KLaSTe [R3m, no. 160]
functional: LDA
V/N: 31.2 A^3/atom

WTiO4 [Cmmm], +1% uniaxial strain along [010]
functional: PBEsol
V/N: 10.8 A^3/atom

nickel [Fm-3m, no. 225]
functional: LDA
V/N: 10.0 A^3/atom
measured: volume 10.94 Å³/atom (diffraction)

L12 LuAl3 [Pm-3m], -1% biaxial strain in the (001) plane
functional: PET-OMAD-S (machine-learned potential)
V/N: 17.7 A^3/atom